Calculated properties

With r²SCAN, we obtain for Mo₃Zn₂N (P4₁32, cubic) a bulk modulus of 242 GPa. Calculations on Sc₁₂Co₆Sn (Im3̄, cubic) with r²SCAN yield a bulk modulus of 78 GPa. Calculations on Mn₂(PO₄)F (C2/c, monoclinic) with r2SCAN+U yield a bulk modulus of 111 GPa. Calculations on LiRhPb4 (I4/mcm) with r2SCAN+rVV10 yield a bulk modulus of 57 GPa. Calculations on AgZn2AlS4 (I-42m) with r2SCAN+rVV10 yield a bulk modulus of 78 GPa. With r2SCAN+rVV10, we obtain for ScGa2Te4 (R-3m) a bulk modulus of 32 GPa. With r²SCAN, we obtain for Sc₂Hf₃Ge₄ (P2₁/c, monoclinic) a bulk modulus of 117 GPa. Calculations on Sc₂AsS (I4₁/amd, tetragonal) with r²SCAN yield a bulk modulus of 97 GPa. Calculations on Bi₅Fe₂O₁₂ (C2/m, monoclinic) with r2SCAN+U yield a bulk modulus of 133 GPa. Calculations on Ti3Cu2O (P4132) with r²SCAN yield a bulk modulus of 164 GPa. With r²SCAN, we obtain for zircon-type SmVO₄ a bulk modulus of 134 GPa. In the lab, SmVO4 (I41/amd) shows a bulk modulus of 129 GPa (powder, high-pressure X-ray diffraction in methanol-ethanol-water). With r²SCAN, we obtain for PaPt2Al (P63/mmc) a bulk modulus of 180 GPa.